First-principles data

LDA run on wurtzite GaN doped with 8.33% Y on the cation sites, (0001)-oriented film at +2% biaxial strain, single Ga44Y4N48 special quasirandom structure (remark: not checked against measurements) finished: a lattice parameter = 3.270 angstrom, lattice parameter c = 5.104 angstrom
r²SCAN run on sphalerite-type GaN with Mg and Ti occupying 12.5% and 12.5% of the cation sublattice, respectively, σ = 0, single SQS configuration, Ga36Mg6Ti6N48 (remark: not checked against measurements) finished: a lattice parameter = 4.535 angstrom
LDA run on HfO2 (polar orthorhombic, Pca2_1) co-doped with Al on 3.12% and Gd on 3.12% of cation sites, with charge-compensating vacancies on 1.56% of the O sublattice, σ = 0, single SQS configuration, Hf30AlGdO63 (remark: not checked against measurements) finished: a lattice parameter = 5.187 angstrom, cell parameter b = 4.989 angstrom, lattice parameter c = 5.018 angstrom
PBEsol run on Lu-doped layered hexagonal Ga0.75Sc0.25N (8.33% of cation sites, layers held flat), σ = 0, single SQS configuration, Ga32Sc12Lu4N48 (remark: not checked against measurements) finished: a lattice parameter = 3.467 angstrom, lattice parameter c = 4.577 angstrom
PBEsol run on cubic (B1) GaN with 12.5% Mg on the cation sublattice and 4.17% compensating vacancies on the N sublattice, σ = 0, single SQS configuration, Ga42Mg6N46 (remark: not checked against measurements) finished: a lattice parameter = 4.252 angstrom
LDA run on layered hexagonal (held flat) AlN with Lu on 33.3% of the cation sites, clamped to the wurtzite phase's (0001) plane at +3% biaxial strain, one quasi-random Al32Lu16N48 cell (remark: not checked against measurements) finished: a lattice parameter = 3.389 angstrom, lattice parameter c = 4.466 angstrom
r²SCAN run on wurtzite-type GaN with lithium substituted on 12.5% and phosphorus on 12.5% of the cation sites, σ = 0, single SQS configuration, Ga36Li6P6N48 (remark: not checked against measurements) finished: a lattice parameter = 3.159 angstrom, lattice parameter c = 5.164 angstrom
PBEsol run on perovskite modification of SrTiO3, (001) film clamped to the lattice of SrRuO3, space group Cc, pseudocubic axes a ≤ b (remark: not checked against measurements; its symmetry isn't settled) finished: unit cell parameter a = 3.900 angstrom, unit-cell edge length b = 3.900 angstrom, c = 3.883 angstrom, formula unit volume Vfu = 59.06 Å³, average bond angle at anions shared by neighboring octahedra = 170.3 °
PBEsol run on MnP-type PdSi finished: unit-cell parameter a = 5.5593 angstrom, cell parameter along the b axis = 3.436 angstrom, c = 6.0857 angstrom [experiment: a = 5.65, b = 3.4, c = 6.15 Å (powder, X-ray diffraction, on the paper's own axes)]
LDA run on wurtzite Al0.75Sc0.25N with Mg on 4.17% of the cation sites and Zr on 4.17% of the cation sites, stress-free, one quasi-random Al32Sc12Zr2Mg2N48 cell (remark: not checked against measurements) finished: a lattice parameter = 3.240 angstrom, lattice parameter c = 4.938 angstrom
r²SCAN run on wurtzite-type AlN with calcium substituted on 25% and silicon on 25% of the cation sites, σ = 0, single SQS configuration, Al24Ca12Si12N48 (remark: not checked against measurements) finished: a lattice parameter = 3.243 angstrom, lattice parameter c = 5.085 angstrom
r²SCAN+rVV10 run on polar orthorhombic (Pca21) Hf0.5Zr0.5O2 with uncompensated vacancies on 1.56% of the O sites, (001) film at +2% biaxial strain, one quasi-random Hf16Zr16O63 cell (remark: not checked against measurements) finished: a lattice parameter = 5.354 angstrom, cell parameter b = 5.140 angstrom, lattice parameter c = 4.995 angstrom